Simulation summary

We ran r2SCAN on BiO2W (P2/c, No. 13) and found that its ΔHf is -1.01 eV per atom.

When wurtzite GaN (P63mc, No. 186) is calculated with TASK, the calculated Eg^dir − Eg (TASK) is 0.00 eV.

When K2SiTe4Zn (I-42m, No. 121) is calculated with DD-r²SCANH with spin-orbit coupling, the calculated band gap is 1.92 eV.

We ran HSE06 on CoNdO9PbSrTi2 (Ima2, No. 46) (remark: 4f levels left out) and found that its calculated minimum direct band gap is 2.82 eV and its calculated E_gap with SO coupling is 2.45 eV.

When PbCoSiO4 (P63) is calculated with r²SCAN+U, the B0 is 48 GPa.

We ran r²SCAN+rVV10 on Re2B (P63/mmc) and found that its atomic volume is 11.9 Å3/atom.

When rock-salt LaO (Fm-3m, No. 225) is calculated with r2SCAN, the crystallographic density Dx is 7.54 g/cm^3, the signed distance to the hull of all other phases (positive above) is 13 meV atom⁻¹, the cohesive energy per atom is 6.44 eV per atom and the DOS at EF is 0.52 per eV per atom.

We ran r2SCAN on Cd2O16Se7 (P1, No. 1) (temperature: 300) and found that its lattice thermal conductivity along [001] at 300 K obtained by solving the BTE with r2SCAN force constants is 0.65 W/m-K.

When In3LiMg2Na2(112) (P-4m2, No. 115) is calculated with r2SCAN, the surface energy σ is 0.47 J/m².

We ran r²SCAN+U on MgMnO6Te (P312, No. 149) (remark: without scattering by spins) and found that its r2SCAN+U phonon thermal conductivity in the a direction at 300 K from Boltzmann transport theory is 16.64 W/m-K, its lattice thermal conductivity along the b axis at 300 K (BTE, r2SCAN+U) is 16.64 W/m-K, its c-axis lattice thermal conductivity at 300 K from the Boltzmann transport equation with r2SCAN+U is 6.75 W/m-K, its largest eigenvalue of κ_lat (r2SCAN+U, phonon BTE, T = 300 K) is 16.64 W/m-K and its directionally averaged isotopically pure lattice thermal conductivity κ_lat at 300 K from the Boltzmann transport equation with r²SCAN+U is 13.68 W/m-K.

We ran r²SCAN+rVV10 on MgAs2 (I4122) and found that its crystallographic density Dx is 4.04 g/cm^3, its signed distance to the hull of all other phases (positive above) is 48 meV atom⁻¹ and its cohesive energy per atom is 3.06 eV per atom.

When Ba2RuH6 (Fm-3m) is calculated with r²SCAN with the gap of HSE06, with independent particles, the film extinction coefficient at 193 nm is 1.19 and the refractive index n of the film at 193 nm is 2.40.

We ran r²SCAN, from the Fermi surface on HfN2Sc (R-3m, No. 166) and found that its average Drude plasma frequency is 6.63 eV.

We ran r2SCAN on BCPSi (R3m, No. 160) (temperature: 300) and found that its lattice contribution to the thermal conductivity at 300 K, maximized over direction (Boltzmann equation, r2SCAN functional) is 374.37 W/m-K, its directionally averaged lattice thermal conductivity κl at 300 K for a monoisotopic composition (Peierls–Boltzmann equation, r2SCAN) is 386.81 W/m-K, its 4ph scattering rate Γ_4ph normalised by the total rate for heat-carrying modes at 300 K (BTE with r2SCAN force constants) is 1.9 %, its phonon mean free path at 50% cumulative lattice thermal conductivity at 300 K (BTE, r2SCAN) is 323.7 nm, its lattice thermal conductivity along the a axis at 300 K from the Boltzmann transport equation with r2SCAN is 374.37 W/m-K and its b-axis lattice thermal conductivity at 300 K from the Boltzmann transport equation with r2SCAN is 374.37 W/m-K.

When ordered NbI2.5Br0.5 (Pmmn, No. 59) is calculated with r²SCAN+rVV10, the B0 is 15 GPa.

When Pb2TiVO6 (I4mm) is calculated with r2SCAN, the calculated band gap is 1.32 eV.

When Ir2Y4Zr(510) (C2/c, No. 15) is calculated with r2SCAN, the work function Φ is 3.41 eV.

When B2Be2F4H3N3 (P3, No. 143) is calculated with r²SCAN+rVV10, the atomic volume is 10.4 Å3/atom.

We ran MPB, on r²SCAN with the gap of HSE06 on GaLu3Mg2O12Ti2 (I41/acd, No. 142) and found that its shortest wavelength with anomalous dispersion in a waveguide is 577 nm.

We ran r2SCAN on CoPd3 (P63/mmc, No. 194) and found that its largest site-resolved magnetic moment is 2.35 Bohr magnetons, its saturation magnetisation μ_0M_s is 0.65 T, its abs(P(EF)) is 73 % and its energy of the lowest non-ferromagnetic order relative to the ferromagnetic state is 30 meV per magnetic atom. Experiment gives CoPd3 (alloy, Fm-3m) an ordered moment of 2 μB (for Co, neutron diffuse scattering). Experiment gives CoPd3 (phase not stated) a saturation moment per atom of 0.84 μB.

We ran r²SCAN+U on CuBe4CoO6 (R-3m) and found that its calculated minimum direct band gap is 3.07 eV.

When BrIMg2N2Zn2 (Pbca, No. 61) is calculated with r²SCAN+rVV10, the crystallographic density Dx is 4.41 g/cm^3, the signed distance to the hull of all other phases (positive above) is 37 meV atom⁻¹ and the cohesive energy per atom is 3.22 eV per atom.

When SbTe (P-3m1, No. 164) is calculated with r²SCAN+rVV10, the G-modulus is 22 GPa and the Young's modulus (Y) is 53 GPa.

We ran r2SCAN on perovskite GdO3Ti(301) and found that its surface energy σ is 1.47 J/m².